We ran r²SCAN on LaLuNbO$_{8}$Ta [P2, no. 3] (+2% isotropic strain within the (010) plane) and found that its atomic volume is 13.1 Å^3/atom.
We ran PBE on W2AuAl5 [P4/mmm] (+0.5% biaxial strain in the (001) plane) and found that its out-of-plane strain ε$_{⊥}$ for the (001) orientation is -0.291 %.
We ran PBE on FeO$_{6}$Pb$_{2}$Ta [Fm$\bar{3}$m, no. 225] (remark: not the ground state) and found that its mass density is 9.419 g/cc, its average nearest-neighbor distance ⟨d$_{NN}$⟩ is 2.176 angstrom, its lattice constant a is 8.077 angstrom and its mean bond length between the Fe site and its 6 nearest neighbours is 2.037 angstrom.
We ran GW (G₀W₀@PBE) on ordered Ga$_{0.75}$Al$_{0.25}$N [P3m1, no. 156] (under biaxial strain of +1% in the (10$\bar{1}$0) plane, other dimensions fixed) and found that its computed electronic band gap is 3.38 eV. Experiment gives Ga0.75Al0.25N (alloy, P63mc) a band gap of 3.95 eV (film, 106 nm, 300 K, spectroscopic ellipsometry).
When AlInO$_{6}$Sn$_{2}$ [R3, no. 146] (+0.5% isotropic strain within the (0001) plane) is calculated with PBEsol, the lattice constant a is 5.468 angstrom, the unit-cell edge length c is 14.35 angstrom, the mass density is 6.372 g/cc, the average nearest-neighbor distance ⟨d$_{NN}$⟩ is 2.012 angstrom, the shortest Sn nearest-neighbour distance is 2.068 angstrom and the maximum first-shell Sn–neighbour separation r$_{max}$ is 2.256 angstrom.
When W2MoVS8 [Pmm2] is calculated with GFN1-xTB (tight binding) (remark: without LO-TO splitting), the top zone-centre optical mode is 435 cm^-1.
When CoGeTi [P$\bar{6}$2m, no. 189] (+1.2% isotropic strain within the (11$\bar{2}$0) plane) is calculated with PBE, the mean density of states in a window of roughly ±0.2 eV centred on E$_{F}$ is 0.804 states/eV per atom, the spin polarization near the Fermi level is 9.96 %, the highest spin moment of any atom is 0.235 Bohr magnetons and the strain energy is 3.522 meV atom⁻¹.
When PTi [P6$_{3}$/mmc, no. 194] is calculated with PET-OMat-S (machine-learned potential), the atomic volume is 15.5 Å^3/atom.
We ran PBEsol on Ge4S2SeTe [Pmmm] and found that its E$_{f}$ is -0.16 eV atom⁻¹.
When S$_{2}$SeSn$_{4}$Te [Pmm2, no. 25] is calculated with LDA (remark: doubtful: it includes the strain energy of another functional's geometry), the E$_{f}$ is -0.37 eV atom⁻¹.
When PtBi2 [P31m] (-1.2% biaxial strain in the (0001) plane) is calculated with PET-MAD-S 1.6 (machine-learned potential), the strain energy is 1.858 meV atom⁻¹ and the mean in-plane stress (negative in compression) is -0.946 GPa.
We ran TPSS on gamma′-CFe$_{4}$ (uniaxial strain ∥ [111]: +3%) and found that its computed electronic band gap is 0.00 eV.
We ran GW (G₀W₀@PBE) on zinc-blende AlP and found that its computed electronic band gap is 2.37 eV. In experiments on it, the band gap is 2.45 eV (zincblende, 298 K, indirect).
We ran MACE-MPA-0 (machine-learned potential) on MgO$_{8}$Ti$_{4}$ [R$\bar{3}$m, no. 166] (+0.8% isotropic strain within the (0001) plane) and found that its strain energy is 1.409 meV atom⁻¹ and its mean in-plane stress (negative in compression) is 2.399 GPa.
We ran PBE on Pd$_{4}$Y$_{3}$ [R$\bar{3}$, no. 148] (external pressure of 1 GPa) and found that its lattice constant a is 13.22 angstrom, its unit-cell edge length c is 5.748 angstrom, its mass density is 7.933 g/cc, its average nearest-neighbor distance ⟨d$_{NN}$⟩ is 2.863 angstrom, its shortest Y nearest-neighbour distance is 2.861 angstrom and its maximum first-shell Y–neighbour separation r$_{max}$ is 3.472 angstrom.
We ran PBE on CoNi2Cu4 [Imm2] (+0.75% uniaxial strain along [010]) and found that its computed electronic band gap is 0.00 eV.
When YScTa2O8 [P2] is calculated with LDA, the directionally averaged hole effective mass (harmonic mean) is 2.012 m0.
When a nanosheet of MoSeTe is calculated with Stillinger-Weber (force field) (remark: without LO-TO splitting), the top zone-centre optical mode is 379 cm^-1.
We ran PBEsol on MoO$_{9}$W$_{2}$ [Cmmm, no. 65] (under biaxial strain of +4.5% in the (001) plane, other dimensions fixed) and found that its average nearest-neighbor distance ⟨d$_{NN}$⟩ is 1.937 angstrom, its shortest O nearest-neighbour distance is 1.901 angstrom and its maximum first-shell O–neighbour separation r$_{max}$ is 1.976 angstrom.
We ran PBEsol on GeMg$_{2}$O$_{6}$Ti [R3, no. 146] (under biaxial strain of +3.6% in the (0001) plane, other dimensions fixed) and found that its average nearest-neighbor distance ⟨d$_{NN}$⟩ is 1.946 angstrom, its shortest Ge nearest-neighbour distance is 1.892 angstrom and its maximum first-shell Ge–neighbour separation r$_{max}$ is 2.027 angstrom.
We ran PBE on Ba$_{2}$O$_{6}$TiZr [Pmm2, no. 25] (-2.25% isotropic strain within the (001) plane) and found that its computed electronic band gap is 2.41 eV. Experiment gives unstrained Ba2O6TiZr (alloy, Pm-3m) a band gap of 3.3 eV (diffuse reflectance).
When ordered In$_{0.25}$Ga$_{0.75}$N [P3m1, no. 156] is calculated with RPBE, the average electron effective mass is 0.11 m0.
When GeSi$_{11}$ [Cm, no. 8] is calculated with GW (G₀W₀@PBEsol), the computed lowest direct band-gap energy E$_{dir}$ is 1.075 eV.
We ran PBE0 on GeO$_{4}$Ti [F$\bar{4}$3m, no. 216] (constrained to the SiGeO$_{4}$ lattice) and found that its computed electronic band gap is 7.88 eV.